r2SCAN gives CaMn2O4 (space group Fddd) a V/N of 11.7 A^3/atom. In the lab, CaMn2O4 (Pbcm) shows a volume of 10.82 Å³/atom (20 K, diffraction).
r²SCAN+rVV10 predicts that Tl2AgSbSe4 (space group C2/c) has a V/N of 25.1 A^3/atom.
r2SCAN predicts that LaPt2AlSn (space group P4/nmm) has a mass density of 10.58 g/cm³, an energy relative to competing phases of 78 meV atom⁻¹, a cohesive energy of 5.49 eV atom⁻¹ and a N(EF) of 0.59 per eV per atom.
r²SCAN+U gives Cs3Co2Fe3O10 (space group C2) an energy relative to competing phases of 39 meV atom⁻¹.
r²SCAN+D4 predicts that As2O3 (space group Pna21) has an enthalpy of formation of -1.28 eV atom⁻¹. When As2O3 (phase not stated) is measured, the formation enthalpy is -157 kcal/mol (298 K).
r2SCAN predicts that MnIF7 (space group C2/m) has a site magnetic moment (max.) of 4.03 Bohr magnetons, a saturation magnetisation μ_0M_s of 0.00 T and a FM stabilisation energy against the most favourable competing order of -15 meV per magnetic atom.
r²SCAN+rVV10 gives NaCuTe (space group P63/mmc) a total magnetic moment per atom of 0.00 μB/atom.
r2SCAN gives Na3CrO4 (space group I-42m) an enthalpy of formation of -1.97 eV atom⁻¹.
r2SCAN predicts that FeNiP (space group F-43m) (no spin) has an enthalpy of formation of -0.36 eV atom⁻¹.
r²SCAN+rVV10 predicts that SnGeS2 (space group Cm) has a total magnetic moment per atom of 0.00 μB/atom.
r2SCAN gives GdCl3 (space group Cmcm) a total magnetic moment per atom of 1.75 μB/atom. When GdCl3 (P63/m) is measured, the saturation moment per atom is 1.75 μB.
r2SCAN predicts that KB5C (space group I4/mmm) has an enthalpy of formation of -0.19 eV atom⁻¹.
HSE06 predicts that Cu2GeTe3 (space group Imm2) has a total magnetic moment per atom of 0.00 μB/atom.
PBE gives Pt2Si (space group Fm-3m) a mass density of 14.69 g/cm³, an energy relative to competing phases of 14 meV atom⁻¹, a cohesive energy of 5.91 eV atom⁻¹ and a N(EF) of 0.71 per eV per atom. In the lab, Pt2Si (I4/mmm) shows a density of 16.268 g/cm³ (X-ray).
r2SCAN gives WReBeC2 (space group R-3m) a V/N of 9.6 A^3/atom.
HSE06 gives CsBSe3 (space group P21/c) a calculated electronic band gap of 2.64 eV.
r²SCAN+D4 gives Sb2(NH3)NH3Cl10 (space group P1) an enthalpy of formation of -0.72 eV atom⁻¹.
r²SCAN+U predicts that TbCrO4 (space group Cmc21) (remark: 4f moments left out) has a site magnetic moment (max.) of 0.90 Bohr magnetons, a saturation magnetisation μ_0M_s of 0.17 T and a FM stabilisation energy against the most favourable competing order of 3 meV per magnetic atom. When TbCrO4 (I41/a) is measured, the ordered moment is 8.97 μB (for Tb, at 2 K, by neutron diffraction, on a powder).
r²SCAN+rVV10 gives TlLaTe4 (space group P4/nbm) a mass density of 6.79 g/cm³ and a cohesive energy of 3.67 eV atom⁻¹.
r²SCAN+rVV10 predicts that LaScS3 (space group Pnma) has a ΔE for S(s) release of 2.63 eV atom⁻¹ and a mass fraction released as S in the first step of 2.9 %.
r2SCAN predicts that Ca2Zn2GeN4 (space group R-3m) has a V/N of 11.9 A^3/atom.
r2SCAN predicts that Fe5O6Cl3 (space group P-3m1) has a mass density of 3.36 g/cm³, an energy relative to competing phases of 159 meV atom⁻¹, a cohesive energy of 4.52 eV atom⁻¹ and a N(EF) of 0.14 per eV per atom.
PBE predicts that Sr2B2O5 (space group P21) has an enthalpy of formation of -2.80 eV atom⁻¹.
HSEsol gives CsCl-type RuSi (space group Pm-3m) an enthalpy of formation of -0.89 eV atom⁻¹. In experiments on RuSi (phase not stated), the formation enthalpy is -15.9 kcal/mol (298 K).